DFT results

monoclinic Co3Mn7O16 (Pm) was studied in r²SCAN+U, where its atomic volume equals 10 Å^3/atom. Within r²SCAN+rVV10, delafossite AgInO2 is found to have an atomic volume of 15 Å^3/atom. In the lab, it shows a volume of 14.63 Å³/atom (diffraction). Within DFT (r2SCAN), orthorhombic MgV2Rh5Pd4 (Pmm2) is found to have an atomic volume of 14 Å^3/atom. Within DFT (r2SCAN), orthorhombic BaSiN2 (Cmce) is found to have an atomic volume of 15 Å^3/atom. In the lab, BaSiN2 (Cmce) shows a volume of 15.09 Å³/atom (150 K, diffraction). Within DFT (r2SCAN), tetragonal Sr2CeF8 (I-42m) is found to have an atomic volume of 17 Å^3/atom. Within DFT (r2SCAN), LiAl2B2 (R-3m) is found to have an atomic volume of 12 Å^3/atom. Within DFT (r2SCAN), orthorhombic La2Ir3Si5 (Ibam) is found to have an atomic volume of 18 Å^3/atom. Within r²SCAN+rVV10, hexagonal Ba3(BO3)P (P63/mmc) is found to have an atomic volume of 22 Å^3/atom. Experiment gives it a volume of 22.13 Å³/atom (diffraction). Within DFT (r2SCAN), tetragonal HfMo4Sb4 (I4/m) is found to have an atomic volume of 20 Å^3/atom. Within r²SCAN+rVV10, rhombohedral SrYbHf2O6 (R3) is found to have an atomic volume of 13 Å^3/atom. Within DFT (r2SCAN), EuRhPd (P4122) is found to have an atomic volume of 19 Å^3/atom. hexagonal K2CrF6 was studied in r²SCAN+rVV10, where its atomic volume equals 14 Å^3/atom. rutile WO2 (P42/mnm) was studied in DFT (r2SCAN), where its atomic volume equals 11 Å^3/atom. As measured, WO2 (P21/c) has a volume of 11.09 Å³/atom (diffraction). Within DFT (PBE), tetragonal CrSe2 (I-42d) is found to have an atomic volume of 28 Å^3/atom. Within r²SCAN+rVV10, orthorhombic IrO(OH) (Pmn21) is found to have an atomic volume of 8 Å^3/atom. triclinic Li13Co6RuO20 (P1) was studied in r²SCAN+U, where its atomic volume equals 8 Å^3/atom. tetragonal LiMgCoH6 (P4/nmm) was studied in DFT (r2SCAN), where its atomic volume equals 7 Å^3/atom. tetragonal FeMoO4 (I41md) was studied in DFT (r2SCAN), where its atomic volume equals 11 Å^3/atom. tetragonal CsGa3As2Se2 (I-4m2) was studied in r²SCAN+rVV10, where its atomic volume equals 26 Å^3/atom. Within DFT (r2SCAN), rhombohedral Li4MgP2 (R-3m) is found to have an atomic volume of 15 Å^3/atom. orthorhombic Nb2WOs5 (Cmmm) was studied in DFT (r2SCAN), where its atomic volume equals 15 Å^3/atom. Within DFT (r2SCAN), orthorhombic BiCuSCl2 (Cmc21) is found to have an atomic volume of 22 Å^3/atom. Experimentally, BiCuSCl2 (Cmcm) has a volume of 21.81 Å³/atom (diffraction). Within DFT (PBE), hexagonal Pd6Ga2Si (P-62m) is found to have an atomic volume of 15 Å^3/atom. Within DFT (PBEsol), tetragonal KOH·2H2O (P4mm) is found to have an atomic volume of 9 Å^3/atom. Na2Bi2Al2O7 (P-3) was studied in DFT (r2SCAN), where its atomic volume equals 15 Å^3/atom. monoclinic FeCl3 (C2/c) was studied in r²SCAN+rVV10, where its atomic volume equals 25 Å^3/atom. When FeCl3 (R-3) is measured, the volume is 23.04 Å³/atom (diffraction). Within DFT (r2SCAN), hexagonal TiWFe2B2 (P-62m) is found to have an atomic volume of 10 Å^3/atom. hexagonal YF3 (P63/mmc) was studied in DFT (r2SCAN), where its atomic volume equals 12 Å^3/atom. When YF3 (Pnma) is measured, the volume is 11.96 Å³/atom (diffraction). LuPt2Al (Fm-3m) was studied in DFT (PBE), where its atomic volume equals 18 Å^3/atom. Within r²SCAN+rVV10, trigonal LiBe2PCl2 (P-3m1) is found to have an atomic volume of 16 Å^3/atom. Within DFT (r2SCAN), tetragonal Rh2TiAl (I4/mmm) is found to have an atomic volume of 14 Å^3/atom. Ni11Be7P2 (C2/m) was studied in DFT (r2SCAN), where its atomic volume equals 9 Å^3/atom.